Calculated properties

When Ta4Al3C6 (P6_3/mmc, hexagonal) is calculated with DFT-PBEsol, the energy of formation is -0.39 eV/atom.

When Si2GeO6 (C222) (+2% biaxial strain in the (001) plane) is calculated with rigid-ion Morse (force field), the energy relative to the unstrained cell is 4.763 meV/atom and the mean in-plane stress, positive in tension is 2.546 GPa.

We ran DFT-PBEsol on Li2TaNbO6 (R3, rhombohedral) and found that its hole mass (harmonic mean over directions) is 2.086 m_e.

We ran SevenNet-l3i5 (machine-learned potential) on Cu3ZnF8 (Cmmm, orthorhombic) and found that its energy of formation is -1.74 eV/atom.

When Sb4Al2P3As3 (P3m1) is calculated with SevenNet-l3i5 (machine-learned potential) (remark: without LO-TO splitting), the top optical phonon is 429 cm-1.

We ran MACE-MPA-0+D3(BJ) (machine-learned potential) on SrSc2HfO6 (Imm2, orthorhombic) (biaxially strained by +0.75% in the (001) plane) and found that its volume is 12.8 Å³/atom.

We ran PET-OMat-S (machine-learned potential) on InB2N2P (Cm, monoclinic) and found that its lowest optical phonon at the zone centre (negative if imaginary) is -52.52 cm⁻¹.

When CuSbOS (R3m, rhombohedral) (at 8 gigapascals) is calculated with SevenNet-0 (machine-learned potential), the lowest optical phonon at the zone centre (negative if imaginary) is 63.04 cm⁻¹.

We ran DFT (LDA) on AgTlZn2H6 (P4/mmm, tetragonal) (at 5 gigapascals) and found that its volume is 9.4 Å³/atom.

We ran r2SCAN+rVV10 on beta-H2NiO2 (biaxially strained by +1.5% in the (0001) plane) and found that its lowest optical phonon at the zone centre (negative if imaginary) is 324.8 cm⁻¹.

When InGaBSb3 (Cm, monoclinic) is calculated with DFT-PBE, the volume is 27.5 Å³/atom.

When NbPtTe4 (P2/m, monoclinic) is calculated with PBE+D3(BJ), the density of states within about 0.2 eV of the Fermi level is 0.643 states/eV per atom.

When Mg4SSe3 (Cm, monoclinic) (Cm ordering, 46% unlike pairs) is calculated with DFT-PBEsol, the volume is 25.2 Å³/atom.

When wurtzite AlSb (P63mc) (+1.5% biaxial strain in the (0001) plane) is calculated with DFT-PBEsol, the energy relative to the unstrained cell is 4.693 meV/atom and the mean in-plane stress, positive in tension is 1.706 GPa.

When Hf2CN (R-3m, rhombohedral) ((0001)-plane biaxial strain: -3%, cell clamped out of plane) is calculated with DFT-PBE, the density of states within about 0.2 eV of the Fermi level is 0.212 states/eV per atom and the mean Fermi velocity is 9.342 10⁵ m/s.

When a two-dimensional structure of WSe2 is calculated with DFT-PBE, the lowest optical phonon at the zone centre (negative if imaginary) is 168.6 cm⁻¹.

We ran GW (G₀W₀@PBEsol) on TiSi2GeO8 (P-1, triclinic) (at 16 gigapascals) and found that its calculated band gap is 4.08 eV.

When CoNi2Ru (P3m1, trigonal) is calculated with MACE-MPA-0 (machine-learned potential) (remark: without LO-TO splitting), the top optical phonon is 253 cm-1.

When Al4HfZrC5 (R3m, rhombohedral) (at 4.5 gigapascals) is calculated with DFT (LDA), the volume is 11.3 Å³/atom.

When MgCdHF3 (Cmcm, orthorhombic) (biaxially strained by +1.5% in the (001) plane) is calculated with DFT-PBEsol, the lattice constant a is 7.031 Å, the lattice constant b is 6.579 Å, the lattice constant c is 6.556 Å, the density is 4.266 g/cm³, the mean distance to the nearest neighbour is 1.914 Å and the shortest distance from H to its first shell of neighbours is 1.793 Å.

When Ba2ZrTiO6 (Fm-3m) (-1.5% uniaxial strain along [111]) is calculated with TPSS, the hole mass (harmonic mean over directions) is 1.222 m_e.

When Hf4NbC5 (I4/mmm, tetragonal) is calculated with DFT-PBEsol, the lattice constant a is 3.235 Å, the lattice constant c is 22.82 Å, the density is 12.06 g/cm³ and the mean distance to the nearest neighbour is 2.262 Å.

We ran DFT-PBEsol on rutile HfO2 (P42/mnm) (-2% uniaxial strain along [100]) and found that its calculated smallest direct gap is 3.918 eV. In the lab, unstrained HfO2 (phase not stated) shows a smallest direct gap of 5.9 eV.

We ran DFT-r2SCAN on BeSO4 (I-4) and found that its volume is 11.6 Å³/atom. When it is measured, the volume is 11.59 Å³/atom (diffraction).

We ran DFT-PBE on La2Au2MgSn (P3m1, trigonal) and found that its elastic constant C33 is 53.86 GPa, its elastic constant C44 is 22.09 GPa, its Poisson's ratio (Hill average) is 0.373, its longitudinal speed of sound in a polycrystal is 2.980 km/s, its transverse speed of sound in a polycrystal is 1.342 km/s and its elastic Debye temperature is 150.7 K.

When Na3PO4 (I-42m, tetragonal) is calculated with PET-OMat-S (machine-learned potential) (remark: without LO-TO splitting), the top optical phonon is 954 cm-1.

When wurtzite AlN (P6_3mc, hexagonal) is calculated with PET-MAD-S 1.6 (machine-learned potential), the shear modulus (Hill average) is 126.8 GPa, the Young's modulus (Hill average) is 311.9 GPa, the elastic constant C11 is 379.3 GPa, the elastic constant C12 is 117.9 GPa, the elastic constant C13 is 96.55 GPa and the elastic constant C33 is 358.0 GPa. In the lab, it shows a shear modulus of 127 GPa (typical polycrystalline ceramic, density 3.23 g/cm3), a Young's modulus of 350 GPa (hexagonal, ceramic), a C11 of 410 GPa (wurtzite, 300 K), a C12 of 140 GPa, a C13 of 99 GPa and a C33 of 395 GPa (hexagonal, single crystal, 298 K).

We ran DFT-PBEsol on Ta2Mo (Fmmm, orthorhombic) (with the lattice vectors of W2Mo) and found that its density of states within about 0.2 eV of the Fermi level is 0.814 states/eV per atom, its mean Fermi velocity is 6.201 10⁵ m/s, its Drude plasma energy (mean over directions) is 8.463 eV and its resistivity times mean free path, ρλ (mean over directions) is 5.345 10⁻¹⁶ Ω m².

When InGaAl2N4 (Pm, monoclinic) is calculated with SCAN, the mean electron mass is 0.21 m_e.

We ran DFT-PBEsol on cubic BaZrO3 (Pm-3m, cubic) (remark: doubtful) and found that its hole mass (harmonic mean over directions) is 1.204 m_e.

When Na2PtO2 (Immm) (+1% uniaxial strain along [001]) is calculated with DFT-PBE, the energy relative to the unstrained cell is 0.350 meV/atom and the uniaxial stress, positive in tension is 0.936 GPa.

We ran CHGNet 0.3.0 (machine-learned potential) on CuAlCr4S8 (F-43m, cubic) (biaxially strained by -0.75% in the (001) plane) (remark: without LO-TO splitting) and found that its top optical phonon is 325 cm-1.